TiPtSe<sub>2</sub>Te<sub>2</sub> [P3m1], nanosheet, number of layers: 1 by rVV10+SOC (remark: doubtful) => workfunction 5.04 eV
CoAl [R-3m], (11-20) surface plane, 4.1 Å thick by LDA => workfunction 4.20 eV
rock-salt TaC [Fm-3m], (001) surface, 11.1 Å film by revPBE => workfunction 3.52 eV [experiment: work function = 4.3 eV ((001) face, experiment quoted from Aizawa)]
CoAuSi<sub>2</sub> [Pmn2<sub>1</sub>], (100) surface plane, 5.3 Å thick by vdW-DF-cx => workfunction 4.54 eV
Ag<sub>2</sub>CuSn [P2<sub>1</sub>/m], (010) surface plane, 7.0 Å thick by PBEsol+D3(BJ) => workfunction 4.48 eV
FeCo<sub>2</sub>Ni [P4/mmm], (110) surface plane, 5.2 Å thick by LDA => workfunction 4.79 eV
TaS [P-6m2], (11-20) surface plane, 6.5 Å thick by PBE => workfunction 3.96 eV
LaIn3, (111) film, about 8 Å thick by PBE => workfunction 3.47 eV